DFT results

crystal, space group, system, functional, result, experiment
MnAl2, "P4/mmm, #123", -, optPBE-vdW, volume 16.1 Å³/atom, -
TaPtS4, "P2/m, #10", at 1 GPa, HSE06+D3(BJ), density of states within about 0.2 eV of the Fermi level 0.431 states/eV per atom, -
Ti2NbAl9, "C2/m, #12", +2% biaxial strain in the (001) plane, r2SCAN meta-GGA, lattice constant a 9.583 Å; lattice constant b 3.896 Å; lattice constant c 11.38 Å; density 3.704 g/cm³; mean distance to the nearest neighbour 2.713 Å; shortest distance from Nb to its first shell of neighbours 2.732 Å, -
Ti2Fe3Al, "P4/mmm, #123", +1% uniaxial strain along [001], HSE06 hybrid DFT, theoretical band gap 0.00 eV, -
IrCo5Ag2, Amm2, +1% uniaxial strain along [001], HISS, magnetic moment 1.35 μB/atom, -
post-perovskite CaPtO3, -, -, GLLB-SC, hole mass (harmonic mean over directions) 2.246 m_e, -
BaPdBiO6, "P312, #149", -, SevenNet-0 (machine-learned potential), elastic constant C44 30.26 GPa; Poisson's ratio (Hill average) 0.335; longitudinal speed of sound in a polycrystal 4.412 km/s; transverse speed of sound in a polycrystal 2.199 km/s; elastic Debye temperature 285.9 K, -
strontium metatantalate (SrTa2O6), "P4/mmm, #123", -, DFT (PBEsol), volume 13.7 Å³/atom, SrTa2O6 (Pnma): volume 13.12 Å³/atom (diffraction)
Cu3SbTe4, "Fmm2, #42", I-4 order, DFT (PBEsol), density of states within about 0.4 eV of the Fermi level 0.401 states/eV per atom; energy relative to the I-42m order -0.001 meV/atom, -
Na2PtC6N6, P-31m, +0.5% biaxial strain in the (0001) plane, r2SCAN meta-GGA, volume 16.9 Å³/atom, -
Cu3AgSn5, I-4m2, -, r2SCAN meta-GGA, volume 21.1 Å³/atom, -
CuSnGeO5, C2/c, -, vdW-DF-cx, magnetic moment 0.12 μB/atom, -